InGa5Te5Se (Cm), sheet, 1 layer by HSE06@PBE => theoretical smallest valence-to-conduction band gap at the same k-point 1.936 eV
boron arsenide (P6_3/mmc), 2D sheet, 1 monolayer by rev-vdW-DF2 => E_vac − E_VBM 5.06 eV
TaTi2LaO8 (I-4m2) by GGA-PBE => lattice parameter along the a axis 7.102 Å, lattice parameter c 6.392 Å, density ρ 5.600 g/cm3, average nearest-neighbour interatomic distance 1.898 Å, separation of the closest pair of atoms 1.823 Å
CdZnTe2 (P-4m2), bismuth-on-cadmium substitution, 25% Bi doping by HSEsol (remark: doubtful) => net μ_spin per cell 0.250 Bohr magnetons, highest spin moment of any atom 0.100 Bohr magnetons
LaAlO3 (I4/mcm), (100) surface, 8.1 Å film by GGA-PBE => E_vac − E_VBM 6.07 eV
SnSi2Ge3 (I-4m2) by GGA-PBE => effective mass of electrons 0.14 m_0
AuGaTe2 (R3m), (11-20) surface, 4.5 Å film by GGA-PBE => surface energy 0.05 J/m²
barium iodide (P31m), neutral native barium interstitial, 27-site supercell by HSEsol => theoretical largest gap near EF 3.347 eV, theoretical gap between the highest occupied and lowest unoccupied levels 0.243 eV
Bi4Sb2Te9 (C2/m), 2D sheet, 1 monolayer by PBE+D3(BJ) => average nearest-neighbour interatomic distance 3.049 Å, vertical height h between the lowest and highest atoms 7.623 Å, lattice parameter along the a axis 4.309 Å, unit cell dimension b 22.44 Å
sinoite (disilicon dinitride oxide), (010) facet, film 8.3 angstroms in thickness by GGA-PBEsol => conduction band minimum below the vacuum level 3.73 eV
Bi2In2Ca5Sr3 (Fmm2) by PET-OMat-S (machine-learned potential) => average volume per atom 36.9 A^3/atom
chalcopyrite silver aluminum sulfide (I-42d), (110) facet, film 8.0 angstroms in thickness by HSE => theoretical smallest valence-to-conduction band gap at the same k-point 3.307 eV [expt.: bulk AgAlS2 (I-42d): band gap = 3.13 eV (single crystal, room-temperature gap)]
In3AlSb2As2 (Cmm2) by HSE (remark: doubtful: it includes the strain energy of another functional's geometry) => ΔH_mix relative to AlIn3As4 (P-43m) and AlIn3Sb4 (P-43m) 26.84 meV per atom
2H-WS2 (P63/mmc), Fe substituting for W, 1 in 8 by rVV10 => theoretical gap between the highest occupied and lowest unoccupied levels 0.000 eV
NaLiTa2O6 (R3) by rSCAN => theoretical electronic band gap 3.77 eV
Ga2TeSSe (Cc) by MACE-MPA-0 (machine-learned potential) => average volume per atom 27.5 A^3/atom